{"formula": "cubic lanthanum platinum bismuthide", "sg": "F-43m", "case": "lattice fixed to that of LuPtBi", "xc": "SevenNet-0 (machine-learned potential)", "minimum optical phonon frequency ω_min at the Γ point (imaginary modes negative) [cm^-1]": 101.3}
{"formula": "orthorhombic Sn2BiTaO6", "sg": "Pmm2", "xc": "DFT (LDA)", "remark": "doubtful: it includes the strain energy of another functional's geometry", "E_f [eV/atom]": -1.91}
{"formula": "MoSeTe", "case": "2D form", "xc": "DFT-HSE06", "remark": "doubtful", "electron affinity (EA) [eV]": 3.39}
{"formula": "wurtzite cadmium(II) telluride", "sg": "P6_3mc", "measured": "CdTe (wurtzite, P63mc): band gap 1.53 eV (nanostructure, micro-photoluminescence)", "xc": "GW (G0W0@PBE)", "computed minimum direct band gap [eV]": 1.512}
{"formula": "orthorhombic Fe4PtNi3", "sg": "Cmmm", "case": "+1% [010] uniaxial strain", "xc": "MACE-MPA-0 (machine-learned potential)", "average volume per atom [Å³ per atom]": 12.2}
{"formula": "cubic MnAu", "sg": "Pm-3m", "case": "ε = +1% along [001], all other strain components zero", "xc": "DFT-PBE", "magnetization M [μB/atom]": 0.00}
{"formula": "ScLuAl2O6", "sg": "I-42m", "xc": "DFT-r2SCAN", "mass per unit volume [g/cm3]": 6.408, "mean nearest-neighbor separation [Å]": 1.930, "a [Å]": 5.132, "c [Å]": 7.279, "average distance from the Sc site to its 12 nearest neighbors [Å]": 2.581}
{"formula": "titanium(IV) oxide(B)", "sg": "C2/m", "case": "P = 2 GPa", "measured": "TiO2 (P42/mnm) at ambient pressure: volume 10.39 Å³/atom (300 K, diffraction)", "xc": "PET-OMat-S (machine-learned potential)", "average volume per atom [Å³ per atom]": 12.1}
{"formula": "tetragonal lead titanium oxide", "case": "-1.2% biaxial strain parallel to (110)", "xc": "vdW-DF-cx", "remark": "doubtful: it includes the strain energy of another functional's geometry", "E(ε) − E(0) [meV/atom]": -4.882}
{"formula": "monoclinic zirconium orthogermanate", "sg": "P2_1/c", "xc": "DFT-PBEsol", "orientationally averaged effective hole mass (harmonic average) [m₀]": 1.925}
{"formula": "Pb2O3", "sg": "Cmcm", "case": "+2% uniaxial strain along [100]", "xc": "PBE+D3", "E(ε) − E(0) [meV/atom]": 3.474, "applied uniaxial stress (σ > 0 for tension) [GPa]": 3.398}
{"formula": "rhombohedral elemental antimony", "measured": "density 6.697 g/cm³ (α (rhombohedral), 299 K), a = 4.31, c = 11.279 Å (arsenic structure, 299 K, X-ray diffraction)", "xc": "DFT-PBE", "mass per unit volume [g/cm3]": 6.345, "mean nearest-neighbor separation [Å]": 2.950, "a [Å]": 4.377, "c [Å]": 11.53, "average distance from the Sb site to its 3 nearest neighbors [Å]": 2.950}
{"formula": "monoclinic Co2MnO5", "sg": "C2/c", "xc": "PBE+U", "a [Å]": 9.996, "lattice parameter b [Å]": 5.008, "c [Å]": 6.972, "angle between the a and c axes of the conventional cell [degrees]": 112.6}
{"formula": "InGaSe2", "case": "2D form, +3.2% uniaxial strain along the shortest lattice vector, other dimensions fixed", "xc": "DFT-PBEsol", "computed band gap [eV]": 1.07}
{"formula": "monoclinic InGa3O6", "sg": "Cm", "case": "+1.5% [010] uniaxial strain", "xc": "DFT-PBE", "E(ε) − E(0) [meV/atom]": 1.723, "applied uniaxial stress (σ > 0 for tension) [GPa]": 3.226}
{"formula": "rock-salt tantalum(IV) carbide", "sg": "Fm-3m", "case": "+0.75% [111] uniaxial strain", "xc": "DFT-PBEsol", "electronic density of states at the Fermi level N(EF) [states/eV per atom]": 0.320, "mean magnitude of the group velocity on the Fermi surface [10⁵ m/s]": 9.580, "E(ε) − E(0) [meV/atom]": 0.793, "applied uniaxial stress (σ > 0 for tension) [GPa]": 3.211}
{"formula": "SiGe", "sg": "P3m1", "case": "+1.6% biaxial strain in the (0001) plane, other dimensions held", "measured": "Si0.5Ge0.5 (diamond-type random alloy, Fd-3m): highest zone-centre phonon 490 cm⁻¹ (film, 300 K, Raman scattering)", "xc": "DFT-PBE", "remark": "without LO-TO splitting", "ω_max(Γ) [cm^-1]": 453}
{"formula": "BaSnZr2O6", "sg": "I-42m", "xc": "MACE-MPA-0 (machine-learned potential)", "E_f [eV/atom]": -2.93}
{"formula": "Ga2TeSe", "sg": "R3m", "measured": "GaTe0.5Se0.5 (alloy, monoclinic, C2/m): band gap 1.8 eV (nanostructure, photoluminescence)", "xc": "RPBE+D3", "computed band gap [eV]": 0.40}
{"formula": "SnMoS4", "sg": "P-6m2", "case": "+2% biaxial strain in the (0001) plane, other dimensions held", "xc": "DFT (LDA)", "minimum optical phonon frequency ω_min at the Γ point (imaginary modes negative) [cm^-1]": -45.87}
{"formula": "rhombohedral IrCo3GeSi3", "sg": "R3", "case": "P = 4.5 GPa", "xc": "SevenNet-l3i5 (machine-learned potential)", "average volume per atom [Å³ per atom]": 11.7}
{"formula": "tetragonal Bi2RuFeO6", "sg": "P4/mmm", "xc": "DFT-PBEsol", "electronic density of states near the Fermi level (within about 0.2 eV) [states/eV per atom]": 0.454, "spin polarization ratio near the Fermi energy [%]": -47.39, "largest on-site spin moment [μB]": 3.326}
{"formula": "orthorhombic Ni5AgSn2", "sg": "Amm2", "case": "P = 5 GPa", "xc": "DFT-PBE", "computed band gap [eV]": 0.00}
{"formula": "tetragonal HgZn3S4", "sg": "P-4m2", "xc": "CHGNet 0.3.0 (machine-learned potential)", "average volume per atom [Å³ per atom]": 21.8}